DFT results

Q: What does rev-vdW-DF2 give for ordered PtS₁.₆Se₀.₄ [No. 164] (remark: doubtful: the gap is so narrow that the bands may be crossed or inverted)?
A: The theoretical electronic band gap is 0.10 eV.

Q: What does DFT-LDA give for TaS₂ [No. 166] (pressure: 1 GPa)?
A: The theoretical electronic band gap is 0.00 eV.

Q: What does HSE12s give for AuPd₂SnBi [No. 156]?
A: The theoretical electronic band gap is 0.00 eV.

Task: estimate the DFT (PBEsol) result for Cu₈GaGe₂ [No. 71] (same cell size and shape as Ni₈GaGe₂).
Answer: theoretical electronic band gap 0.00 eV

Q: What does DFT (PBEsol) give for TiCo₂NiSi₅ [No. 156] (ε_[112̄0] = +0.8%, uniaxial)?
A: The theoretical electronic band gap is 0.00 eV.

Task: estimate the r2SCAN+D3(BJ) result for ordered Zr₀.₂Ti₀.₈Se₂ [No. 164] (pressure: 2 GPa).
Answer: theoretical electronic band gap 0.00 eV

Q: What does DFT-LDA give for C12H10O2 [P21/c]?
A: The theoretical electronic band gap is 2.33 eV.

Task: estimate the DFT (PBEsol) result for a sheet of TiSnTeS3 (on the lattice of ZrSnTeS3).
Answer: theoretical electronic band gap 0.00 eV

Q: What does hybrid DFT (HSE06) give for FeRuPt₄Ni₄ [No. 99] (+1.5% biaxial strain in (110), no Poisson relaxation)?
A: The theoretical electronic band gap is 0.00 eV.

Q: What does GW (G0W0@PBE) give for hexagonal BN?
A: The theoretical electronic band gap is 5.09 eV.
Measurements on it find a band gap of 6.4 eV (hexagonal, approximate).

Q: What does DFT (PBEsol) give for Rb₂InBiCl₆ [No. 225]?
A: The theoretical electronic band gap is 0.63 eV.

Q: What does rev-vdW-DF2 give for HfTiVTe₆ [No. 156]?
A: The theoretical electronic band gap is 0.00 eV.

Q: What does DD-RSH-CAM give for Ti₃Pt₂NiSi₃ [No. 156]?
A: The theoretical electronic band gap is 1.04 eV.

Task: estimate the evGW0@r2SCAN result for CH4N2S [Pmc21].
Answer: theoretical electronic band gap 6.34 eV

Task: estimate the hybrid DFT (HSE06) result for AgPbOBr [P4/nmm].
Answer: theoretical electronic band gap 1.18 eV

Q: What does SCAN+rVV10 give for CSe2 [P42/mnm] (at 4.5 GPa)?
A: The theoretical electronic band gap is 1.30 eV.

Q: What does DFT (r2SCAN) give for Cd₃In₂Al [No. 65] (biaxial ε_∥ = -2.4%, (001) plane)?
A: The theoretical electronic band gap is 0.00 eV.

Task: estimate the r2SCAN+SOC result for Ba₂NiF₆ [No. 164].
Answer: theoretical electronic band gap 3.44 eV

Task: estimate the HSEsol result for La₂BiTe [No. 59].
Answer: theoretical electronic band gap 0.00 eV

Q: What does HSE06+D3(BJ) give for YOI [No. 166] (biaxial ε_∥ = +1.2%, (0001) plane)?
A: The theoretical electronic band gap is 3.34 eV.

Q: What does PBEsol+D3 give for Rb₂CaMgSb₂ [No. 115] (ε_[001] = +1%, uniaxial)?
A: The theoretical electronic band gap is 1.10 eV.

Task: estimate the hybrid DFT (HSE06) result for PdPtSe₂O₆ [No. 2] (ε_[001] = -2%, uniaxial).
Answer: theoretical electronic band gap 2.51 eV

Task: estimate the hybrid DFT (HSE06) result for Y4SiGeTe2 [Imma] (Imma order with 46% unlike pairs).
Answer: theoretical electronic band gap 0.00 eV

Q: What does MVS give for Co₂C [No. 58] (ε_[001] = -1.6%, uniaxial)?
A: The theoretical electronic band gap is 0.00 eV.

Q: What does DFT-LDA give for Mg₄IrPtAl₂ [No. 187] (biaxial ε_∥ = -2%, (0001) plane)?
A: The theoretical electronic band gap is 0.00 eV.

Task: estimate the DFT (r2SCAN) result for Mg₂Hf₂Pt₄SbAs₃ [No. 5] (biaxial ε_∥ = -0.8%, (001) plane).
Answer: theoretical electronic band gap 0.00 eV

Q: What does DD-RSH-CAM give for Al₅Sb₃Te₃ [No. 25] (biaxial ε_∥ = +0.5%, (001) plane)?
A: The theoretical electronic band gap is 1.44 eV.

Q: What does SCAN give for RhPdNi₂Sn₂ [No. 99]?
A: The theoretical electronic band gap is 0.00 eV.

Q: What does hybrid DFT (HSE06) give for Cd₂GePbP₄ [No. 82]?
A: The theoretical electronic band gap is 0.85 eV.

Task: estimate the DFT (r2SCAN) result for W₄V₃ [No. 166].
Answer: theoretical electronic band gap 0.00 eV

Q: What does DFT-LDA give for U₂Zr [No. 191]?
A: The theoretical electronic band gap is 0.00 eV.

Q: What does DD-r2SCANH give for HgI [No. 139] (biaxial ε_∥ = -3%, (001) plane)?
A: The theoretical electronic band gap is 2.24 eV.
When HgI (I4/mmm) is measured, the band gap is 2.37 eV (at 300 K, by optical absorption, on a single crystal).